Q: What does PBEsol give for Fe1 Ga1 In1 Mn1 [Pmmm] (-1% biaxial strain in the (010) plane)?
A: The lowest optical-branch frequency at the BZ center (negative for an imaginary mode) is 113.3 cm^-1.

Q: What does optPBE-vdW give for RbCrF6 [R-3]?
A: The cell volume per atom is 15.3 Å³ per atom.

Q: What does HSE12s+SOC give for Ti4Al3 [P6/mmm]?
A: The mean density of states in a window of roughly ±0.2 eV centred on E_F is 0.387 states/eV per atom.

Q: What does r²SCAN+rVV10 give for Zr3PtS3Se5 [P3m1]?
A: The ρ is 5.677 g/cm^3, the mean NN distance is 2.586 Å, the a is 3.715 Å and the mean distance between the zirconium site and the 6 closest atoms is 2.643 Å.

Task: estimate the r²SCAN+SOC result for MnRuCoAl [F-43m].
Answer: mean density of states in a window of roughly ±0.2 eV centred on E_F 0.922 states/eV per atom, largest on-site spin moment 2.918 μB and largest orbital moment magnitude on any atom 0.041 μB

Task: estimate the PET-OMAD-S+D3(BJ) (machine-learned potential) result for ordered Cd0.5Mg0.5S0.5Te0.5 [Pmm2] (-2.25% biaxial strain in the (100) plane).
Answer: cell volume per atom 26.7 Å³ per atom

Task: estimate the PET-OMAD-S (machine-learned potential) result for SnSiGe2 [P-4m2].
Answer: c44 35.87 GPa, ν_VRH 0.295, H_V (empirical estimate) 4.287 GPa, longitudinal wave speed c_L in a polycrystal 4.454 km s⁻¹, transverse elastic wave velocity in the polycrystal 2.402 km s⁻¹ and θ_D^el 274.3 K

Task: estimate the PBEsol result for I1 O3 Rb1 [R3m] (on the lattice of KIO3).
Answer: max. Γ phonon freq. (computed cell) 758.8 cm^-1

Q: What does HSE12s give for Z phase (NbCrN)?
A: The mean density of states in a window of roughly ±0.2 eV centred on E_F is 0.296 states/eV per atom.

Q: What does LDA give for Na3 O4 Re1 [I-42m]?
A: The ΔE_f is -1.83 eV per atom.

Q: What does LDA give for InAlPBi [P-4m2]?
A: The c44 is 30.86 GPa, the ν_VRH is 0.312, the longitudinal wave speed c_L in a polycrystal is 3.941 km s⁻¹, the transverse elastic wave velocity in the polycrystal is 2.061 km s⁻¹ and the θ_D^el is 227.7 K.

Q: What does HISS give for Ca3 Se4 Sn1 [P4/mmm] (at 2 GPa)?
A: The cell volume per atom is 25.6 Å³ per atom.

Task: estimate the PET-OMAD-S (machine-learned potential) result for cubic MgO2.
Answer: B_0 131 GPa

Q: What does N12 give for InCu2Bi [Pmmn]?
A: The cell volume per atom is 19.6 Å³ per atom.

Q: What does PBEsol give for Cu1 O3 Sr2 [Immm]?
A: The cell volume per atom is 14.2 Å³ per atom.
In experiments on it, the volume is 14.54 Å³/atom (diffraction).

Task: estimate the SevenNet-0 (machine-learned potential) result for Ir1 Mn3 [Pm-3n] (remark: not the ground state).
Answer: B_0 64 GPa

Task: estimate the PBEsol result for ordered Sn0.25Ge0.5Si0.25S2 [P-4].
Answer: lowest optical-branch frequency at the BZ center (negative for an imaginary mode) 57.99 cm^-1, mean clamped-ion dielectric constant 5.988, average κ_L at 300 K 2.342 W/m·K, phonon thermal conductivity κ_ph in the plane normal to c at 300 K 2.249 W/m·K, c-axis lattice thermal conductivity at 300 K 2.527 W/m·K and mean κ_lat of the monoisotopic crystal at T = 300 K 2.367 W/m·K

Task: estimate the MS1 result for V2Co [Fmmm].
Answer: mean density of states in a window of roughly ±0.2 eV centred on E_F 1.175 states/eV per atom and average electron speed at the Fermi level 3.091 10⁵ m/s

Task: estimate the HSE06 result for Ca1 S3 [Aea2].
Answer: ΔE_f -1.04 eV per atom

Task: estimate the HSE06 result for SrPdAl3 [I4mm].
Answer: ΔE_f -0.59 eV per atom

Task: estimate the HSE06 result for Ag1 Ba1 La1 S3 [Cmcm] (+1.5% uniaxial strain along [001]).
Answer: a 4.241 Å, cell length b 13.73 Å, c-axis length 10.96 Å, ρ 4.998 g/cm^3, mean NN distance 2.702 Å and smallest first-neighbour distance of sulfur 2.529 Å

Q: What does PBEsol give for YGaAl3N5 [Imm2]?
A: The calculated smallest valence-to-conduction band gap at the same k-point is 2.133 eV.

Task: estimate the HSE06 result for Ga1 Zr1 [P4/mmm] (on the lattice of ZrAl).
Answer: mean density of states in a window of roughly ±0.2 eV centred on E_F 0.493 states/eV per atom and average electron speed at the Fermi level 6.971 10⁵ m/s

Task: estimate the r2SCAN result for Rh1 Ti2 [I4/mmm] (+1% biaxial strain in the (100) plane).
Answer: mean density of states in a window of roughly ±0.2 eV centred on E_F 0.448 states/eV per atom, average electron speed at the Fermi level 4.228 10⁵ m/s, energy relative to the unstrained structure 3.071 meV atom⁻¹ and average in-plane normal stress (+ tensile, − compressive) 3.113 GPa

Q: What does TASK give for Be1 Hg1 Se3 Zn1 [Imm2]?
A: The directionally averaged hole effective mass (harmonic mean) is 0.325 m_e.

Task: estimate the HSE12s result for Be1 Hg1 S3 Zn1 [Imm2].
Answer: calculated electronic band gap 2.42 eV

Q: What does r2SCAN give for Al2 As4 Sr3 [C2/c] (at 0.5 GPa)?
A: The cell volume per atom is 26.7 Å³ per atom.

Q: What does r2SCAN give for ScGa2AlN4 [P-4m2] (-2% biaxial strain in the (110) plane)?
A: The calculated smallest valence-to-conduction band gap at the same k-point is 3.026 eV.

Q: What does r2SCAN give for As1 La2 Se1 [P4/mmm]?
A: The c13 is 22.26 GPa, the c33 is 174.4 GPa, the c44 is 27.93 GPa, the ν_VRH is 0.259, the longitudinal wave speed c_L in a polycrystal is 4.569 km s⁻¹ and the transverse elastic wave velocity in the polycrystal is 2.607 km s⁻¹.

Q: What does r²SCAN+rVV10 give for MgPb4S4Se [C2/m]?
A: The calculated electronic band gap is 0.81 eV.

Task: estimate the r2SCAN result for Be3 Hg1 S3 Se1 [R3m] (+2% uniaxial strain along [11-20], other dimensions held).
Answer: calculated electronic band gap 1.65 eV

Task: estimate the r²SCAN+D3(BJ) result for Sr4GeTeI2 [P2/m] (-3% uniaxial strain along [100]).
Answer: calculated smallest valence-to-conduction band gap at the same k-point 0.413 eV